r²SCAN predicts that Ti3NiSi4 (Pm) has a volume per atom of 14 Å3/atom. r²SCAN predicts that Pb3ZrNb2O9 (Cmmm) has a volume per atom of 14 Å3/atom. PBE predicts that IrPd5GeSi2 (Amm2) ((010) biaxial strain, ε = +1.5%) has a volume per atom of 15 Å3/atom. PBEsol gives Hf2ZrNbO8 (Amm2) a volume per atom of 11 Å3/atom. PET-MAD-S 1.6+D3(BJ) (machine-learned potential) predicts that CaF2 (Fm-3m) has a volume per atom of 13 Å3/atom. Experiment gives it a volume of 13.50 Å³/atom (100 K, diffraction). MACE-MPA-0 (machine-learned potential) predicts that RuNbSb half-Heusler has a volume per atom of 20 Å3/atom. MACE-MPA-0 (machine-learned potential) gives PtPdGe2 (Pmn21) a volume per atom of 17 Å3/atom. LDA predicts that cesium chloride (Pm-3m) has a volume per atom of 31 Å3/atom. When it is measured, the volume is 34.84 Å³/atom (diffraction). PBEsol gives AlBiLaScO6 (R3) a volume per atom of 12 Å3/atom. r²SCAN gives NbTaAsP (Imm2) ((001) biaxial strain, ε = -0.75%) a volume per atom of 17 Å3/atom. PBEsol predicts that Ir2WTi (P4/mmm) has a volume per atom of 15 Å3/atom. PBE gives Hg2Zn5STe6 (R3m) a volume per atom of 30 Å3/atom. SCAN gives InGe (Pm-3m) a volume per atom of 22 Å3/atom. PBE predicts that Cd4CoDy2Sr3 (P4/mmm) has a volume per atom of 29 Å3/atom. r²SCAN predicts that TiSn3S4Te4 (C2/m) has a volume per atom of 28 Å3/atom. LDA gives GaAlIn3Y3N8 (Cm) (uniaxial strain ε = +2.4% along [001]) a volume per atom of 12 Å3/atom. r²SCAN predicts that cubic lanthanum titanium trioxide (Pm-3m) has a volume per atom of 12 Å3/atom. Experimentally, it has a volume of 12.05 Å³/atom (diffraction). PBEsol gives pyrochlore La2Ti2O7 (Fd-3m) a volume per atom of 13 Å3/atom. In the lab, La2Ti2O7 (P21) shows a volume of 12.65 Å³/atom (diffraction). PBE+U predicts that Ga9Fe2Gd (P6/mmm) has a volume per atom of 17 Å3/atom. PET-OMat-S (machine-learned potential) gives SnGeSi14 (P-42m) a volume per atom of 21 Å3/atom. MEAM (force field) predicts that NiCoFe2 (P4/mmm) has a volume per atom of 12 Å3/atom. SevenNet-l3i5 (machine-learned potential) gives Li2BiNbO6 (P4/m) a volume per atom of 13 Å3/atom. PET-OMat-S (machine-learned potential) gives L1₂-ordered Pt3Ag (uniaxial strain ε = -3% along [001]) a volume per atom of 16 Å3/atom. Experiment gives unstrained Pt3Ag (Pm-3m) a volume of 14.83 Å³/atom (diffraction). PBE predicts that CdC6 (P6/mmm) (6 GPa) has a volume per atom of 13 Å3/atom.